ordered CaGeI0.5Cl2.5 (space group P3m1) by r²SCAN → E_form -1.79 eV/atom
HgCl (space group Immm) by r2SCAN+rVV10 → mass density 7.32 g/cc, crystal binding energy relative to isolated atoms 1.77 eV/atom [measured: Hg2Cl2 (I4/mmm): cohesive energy = 631.21 kJ/mol (298 K); Hg2Cl2 (calomel, tetragonal, I4/mmm): density = 7.15 g/cm³]
NiCr2S4 (space group I41/amd) by r2SCAN+rVV10 → volume 16.6 A^3/atom
KSeF5 (space group I4mm) by PBE0 → volume 26.0 A^3/atom
Cs2Zn3Si2Se8 (space group C2) by r2SCAN+rVV10 → mass density 4.95 g/cc, energy above the convex hull of competing phases 76 meV per atom, crystal binding energy relative to isolated atoms 3.38 eV/atom
ordered HfTaTe0.5Se0.5 (space group Pmma) by PBE → mass density 10.75 g/cc, energy above the convex hull of competing phases 18 meV per atom, crystal binding energy relative to isolated atoms 6.28 eV/atom, N(EF) 0.70 per eV per atom
lanthanum sulfochloride (space group P2_1/c) by r²SCAN → mass density 3.94 g/cc, energy above the convex hull of competing phases -8 meV per atom, crystal binding energy relative to isolated atoms 5.38 eV/atom [measured: LaSCl (orthorhombic, α-CeSI type, Pbca): density = 4.16 g/cm³ (X-ray density, X-ray powder diffraction)]
Ba3Cd2O4Br2 (space group I4/mmm) by HSE06 → E_form -1.99 eV/atom
V2MoO6 (space group P2_1/c) by r2SCAN+U → mass density 5.20 g/cc, energy above the convex hull of competing phases 0 meV per atom
ScGaO3 (space group P6_3/mmc) by HSE06 → theoretical direct band gap 4.80 eV, mass density 4.92 g/cc, energy above the convex hull of competing phases 12 meV per atom
nickel bismuthide (space group Ibam) by r2SCAN+rVV10 → E_form 0.06 eV/atom [measured: NiBi (P63/mmc): formation enthalpy = -1.85 kcal/mol (298 K)]
rock-salt SiC (space group Fm-3m) by PBE → volume 8.3 A^3/atom [measured: SiC (R3m): volume = 10.33 Å³/atom (diffraction)]
K4WO4Te (space group Cm) by r2SCAN+rVV10 → mass density 3.60 g/cc, energy above the convex hull of competing phases 50 meV per atom, crystal binding energy relative to isolated atoms 4.58 eV/atom
Co2PtO6 (space group P-31m) by r²SCAN → mass density 6.86 g/cc, energy above the convex hull of competing phases 94 meV per atom, crystal binding energy relative to isolated atoms 4.43 eV/atom
liberite (lithium beryllium silicate) by r²SCAN → G 79.2 GPa, Young's modulus of elasticity 193 GPa
Cs4Na4Ir2O9 (space group C2/m) by r²SCAN → volume 17.9 A^3/atom